DFT results

CGe4Si5 in Cm; r²SCAN (remark: doubtful); calculated electronic gap between occupied and empty levels 0.256 eV
CSi2Ti6 in P-62m; PBE; density of states within about 0.4 eV of the Fermi energy 0.557 states/eV per atom
GeO8SiSn2 in Immm; LDA; average volume per atom 10 Å^3/atom
1T-platinum ditelluride; optB88-vdW (remark: doubtful: the average over energy may be far from the value at the Fermi level itself, and can even change the other way); density of states within about 0.4 eV of the Fermi energy 0.373 states/eV per atom
HfZrSnS6 (hafnium zirconium tin sulfide), 2D form; HSEsol; ionisation energy 7.1 eV
C3Si5 in P-43m; PBE; mixing energy relative to C and Si in the Fd-3m structure 156.8 meV atom⁻¹
Co2Sb (cobalt antimonide) in P4/nmm; PET-OMat-S (machine-learned potential); K0 98 GPa
GaAl2P3 (gallium aluminum phosphide) in P3m1, (11-20) surface plane, 5.8 Å thick layer; PET-OMAD-S+D3(BJ) (machine-learned potential); surface energy γ 1.3 J m⁻²
Nb2AsP in Imm2, (010) surface, 8.6 Å film; PBE; density of states within about 0.2 eV of the Fermi energy 0.745 states/eV per atom
ordered Ge0.25Si0.75O2 in P-4, neutral Si vacancy (VSi) (site 2 of 2), 24-atom supercell, referenced to the pure elements; PBE (remark: doubtful: it includes the strain energy of another functional's geometry); defect formation enthalpy ΔHf 15.6 eV
CN2NbZr2(010) slab in Imm2, 9.0 Å thick layer; r²SCAN+rVV10 (remark: doubtful); density of states within about 0.2 eV of the Fermi energy 0.342 states/eV per atom
TiMo2NbS8 (titanium molybdenum niobium sulfide) in P3m1, Fe replacing Mo (FeMo) (site 2 of 2), site fraction 1/6; SevenNet-l3i5 (machine-learned potential) (remark: doubtful: it includes the strain energy of another functional's geometry); substitutional energy 1.7 eV
Zn5S3Se2 in R3m, (11-20) surface, 7.9 Å film; RPBE (remark: doubtful: it includes the strain energy of another functional's geometry); surface energy γ 0.3 J m⁻²
calcium disilicide (CaSi2), (11-20)-oriented slab, roughly 10 Å in thickness, outermost Ca sites occupied by Sr; PBEsol; workfunction 3.5 eV
lithium chloride (LiCl) in Immm, neutral Cl vacancy (VCl), 32-atom supercell at -2% equibiaxial strain parallel to (110), Li-rich growth conditions; PBEsol+D3(BJ) (remark: doubtful: it includes the strain energy of another functional's geometry); defect formation enthalpy ΔHf 1.0 eV
AlInPSb in Pmm2, neutral P-on-Al antisite, 32-atom cell, from the pure elements; PBEsol; defect formation enthalpy ΔHf 1.8 eV
BiO2TeY in I4mm, neutral Bi vacancy (VBi), 25-atom supercell, referenced to the pure elements; PET-OMat-S (machine-learned potential); defect formation enthalpy ΔHf 3.2 eV
GeMgTe3 in Pm; revTPSS (remark: doubtful: it includes the strain energy of another functional's geometry); formation energy per atom -0.3 eV per atom
AlFe2Si in Fm-3m; PET-OMat-S (machine-learned potential); average volume per atom 11 Å^3/atom
ordered Ga0.25Al0.75As in P2/m, neutral Al-on-As antisite defect (AlAs) (next to 5 Al and 1 Ga), 32-atom supercell, referenced to the pure elements; WC (remark: doubtful: it includes the strain energy of another functional's geometry); defect formation enthalpy ΔHf 1.3 eV
B3Ba3F3Mg2O9Zn in R3; vdW-DF-cx (remark: doubtful: it includes the strain energy of another functional's geometry); mixing enthalpy with respect to P-6 BaZnBO3F and P-6 BaMgBO3F -1.266 meV atom⁻¹
orthorhombic palladium monogermanide; PBEsol; average volume per atom 16 Å^3/atom; vs measured: volume 15.75 Å³/atom (diffraction)
Ni2Cu5 in C2/m, (100) surface, 7.9 Å film; PBE; avg. NN distance rNN 2.468 Å; slab thickness d between the centres of the outermost atoms 7.213 Å; shortest interatomic distance 2.415 Å
1T-nickel ditelluride(10-10) slab, 13.3 Å thick layer; PBEsol; density of states within about 0.2 eV of the Fermi energy 0.545 states/eV per atom